According to DFT-r2SCAN, NaAcS2 in P63/mmc has an atomic volume of 28.4 Å³/atom.
Experimentally, AlPO4 (P3221) has a volume of 12.88 Å³/atom (298 K, diffraction). At the r2SCAN+rVV10 level, AlPO4 in C2221 shows an atomic volume of 13.7 Å³/atom.
As measured, CuSbS2 (Pnma) has a volume of 20.69 Å³/atom (diffraction). At the DFT-r2SCAN level, CuSbS2 in Cmc21 shows an atomic volume of 22.2 Å³/atom.
According to DFT-r2SCAN, ScHfNiIr5 in P4/mmm has an atomic volume of 14.8 Å³/atom.
At the DFT-r2SCAN level, NaBaPdH3 in P63/mmc shows an atomic volume of 16.1 Å³/atom.
At the r2SCAN+rVV10 level, NaNbTe2 in P63/mmc shows an atomic volume of 25.1 Å³/atom.
Experiment gives Ag3O (P-31m) a volume of 15.16 Å³/atom (diffraction). According to DFT-r2SCAN, Ag3O in P63/mcm has an atomic volume of 15.4 Å³/atom.
According to DFT-r2SCAN, ThZr(CN2)N2 in P3m1 has an atomic volume of 14.6 Å³/atom.
At the DFT-r2SCAN level, MgScO(BO3) in P21/m shows an atomic volume of 10.2 Å³/atom.
At the r2SCAN+rVV10 level, Ti2O3(CNO)2 in C2/m shows an atomic volume of 13.2 Å³/atom.
At the DFT-PBEsol level, SrPa2Pt3P3 in P-6m2 shows an atomic volume of 19.4 Å³/atom.
Experimentally, LiGeBO4 (I-4) has a volume of 9.99 Å³/atom (diffraction). At the r2SCAN+rVV10 level, LiGeBO4 in I-4 shows an atomic volume of 9.9 Å³/atom.
Experimentally, CsAgCl2 (Cmcm) has a volume of 29.84 Å³/atom (diffraction). According to r2SCAN+rVV10, CsAgCl2 in Cmcm has an atomic volume of 29.0 Å³/atom.
According to DFT-r2SCAN, HfBi2 in I4/mcm has an atomic volume of 26.3 Å³/atom.
At the r2SCAN+rVV10 level, BaMg2F6 in Fm-3m shows an atomic volume of 13.8 Å³/atom.
At the r2SCAN+rVV10 level, ScH2I in Cmc21 shows an atomic volume of 18.6 Å³/atom.
According to DFT-r2SCAN, NiRhSb in P4/nmm has an atomic volume of 15.3 Å³/atom.
At the DFT-r2SCAN level, TlZn(CN)3 in R-3c shows an atomic volume of 21.5 Å³/atom.
At the r2SCAN+rVV10 level, BaAg2Bi2 in P21/m shows an atomic volume of 28.8 Å³/atom.
According to DFT-HSE06, Bi2CdZrO6 in R3 has an atomic volume of 15.1 Å³/atom.
According to r2SCAN+rVV10, AuHgP in F-43m has an atomic volume of 20.2 Å³/atom.
At the rev-vdW-DF2 level, Y2SiI2 in R-3m shows an atomic volume of 31.8 Å³/atom.
At the optB86b-vdW level, Ta2TcSbS6 in Amm2 shows an atomic volume of 19.3 Å³/atom.
According to DFT-r2SCAN, BaLa2S4 in I-42d has an atomic volume of 25.8 Å³/atom.